DFT results

rhombohedral SrZnO₂ [R3̄m] by r²SCAN => volume 18.9 Å³ per atom [lab value: SrZnO2 (Pnma): volume = 13.90 Å³/atom (diffraction)]
Ge4Sn2S4TeSe [Cm] by r²SCAN (remark: doubtful: it relaxed to a cell whose proportions differ from the given one's by over 8%) => bulk elastic modulus 27 GPa
orthorhombic InAl₂NAs₂ [Immm] by GGA-PBEsol => volume 15.8 Å³ per atom
cubic Ni₂AuAg [Fm3̄m], on the lattice of Ni2AuSn by r²SCAN => density of states within about 0.2 eV of the Fermi energy 1.159 states/eV per atom, average Fermi velocity 2.304 10⁵ m/s, degree of spin polarisation around EF -72.17 %, largest local spin magnetic moment μ_spin 0.445 μB
trigonal SrInFeF₆ [P3m1] by r²SCAN => E_form -2.92 eV atom⁻¹
tetragonal AgLaSn [P4/nmm] by HSE06 (remark: doubtful: it includes the strain energy of another functional's geometry) => E_form -0.72 eV atom⁻¹
hexagonal Lu₃Y₂GaN₆ [P6̄m2] by GGA-PBEsol (remark: doubtful) => relative permittivity εr (electronic contribution, averaged over directions) 7.561, directionally averaged long-wavelength refractive index 2.750
trigonal Se [P3121] by r2SCAN+rVV10 => volume 26.9 Å³ per atom [lab value: volume = 27.10 Å³/atom (diffraction)]
rhombohedral Be₃Zn₂O₅ [R3m] by GGA-PBEsol => orientationally averaged effective hole mass (harmonic average) 1.351 mₑ
tetragonal CsRbCd₂P₂ [P4mm], +1.6% biaxial strain in the (001) plane by r²SCAN (remark: without LO-TO splitting) => highest Γ-point phonon frequency 235 1/cm
rhombohedral Na₂PbSnCl₆ [R3] by r2SCAN+SOC => calculated direct band gap 3.138 eV
triclinic CaTlSbBr₅Cl [P1] by GGA-PBEsol => longitudinal wave velocity of the polycrystalline aggregate 2.277 km s⁻¹, transverse wave speed cT in a polycrystalline solid 1.106 km s⁻¹, Debye temperature derived from elastic moduli 113.0 K
trigonal Li₃Ag₂AuAt₆ [P31m] by HSE06 => volume 37.5 Å³ per atom
trigonal Ga₃SbN₃As [P3m1] by r²SCAN (remark: without LO-TO splitting) => highest Γ-point phonon frequency 713 1/cm
rhombohedral In₂Ga₂N₃Sb [R3m] by PET-OMAD-S (machine-learned potential) => elastic stiffness c44 23.28 GPa, isotropic Poisson ratio (VRH) 0.379, longitudinal wave velocity of the polycrystalline aggregate 4.419 km s⁻¹, transverse wave speed cT in a polycrystalline solid 1.950 km s⁻¹, Debye temperature derived from elastic moduli 255.0 K
Sn2SiGe3 [P3m1] by optB88-vdW => volume 27.7 Å³ per atom
tetragonal CaPbO₂S [P4mm] by r²SCAN => density of states within about 0.2 eV of the Fermi energy 0.161 states/eV per atom
KNa2As [Fm-3m] by GGA-PBEsol => bulk elastic modulus 23 GPa
MgPtCuTl [F-43m] by PET-OMAD-S (machine-learned potential) => E_form -0.17 eV atom⁻¹
hexagonal SrPd₂Ga₃ [P6/mmm] by GGA-PBEsol => softest optical mode frequency at q = 0 (negative if unstable) 77.72 1/cm, phonon-limited in-plane resistivity ρab at 300 K 28.04 μΩ-cm, c-axis ρe-ph at 300 K 23.53 μΩ-cm, total EPC strength λ 0.742, electron mean free path at 300 K 4.784 nm
orthorhombic Ca₃GeS₄ [Pmm2] by LDA => transverse wave speed cT in a polycrystalline solid 3.597 km s⁻¹, Debye temperature derived from elastic moduli 428.1 K
cubic Ta₃Pt [Pm3̄n] by GGA-PBEsol (remark: without LO-TO splitting) => highest Γ-point phonon frequency 233 1/cm
cubic LiTaRuSi [F4̄3m] by GGA-PBEsol => orientationally averaged effective hole mass (harmonic average) 0.610 mₑ, G_VRH 98.60 GPa, VRH Young's modulus 254.4 GPa, elastic stiffness c11 281.2 GPa, elastic stiffness c12 162.4 GPa
SrTi2Pt2 [I4/mmm] by GGA-PBEsol => elastic stiffness c33 152.0 GPa, elastic stiffness c44 40.98 GPa, free-carrier plasma energy averaged over all directions 3.345 eV, Drude plasma frequency for light polarized in the basal plane 3.682 eV, intraband plasma frequency ωp (E ∥ c) 2.542 eV, product of resistivity and electron mean free path, averaged over directions 16.97 10⁻¹⁶ Ω m²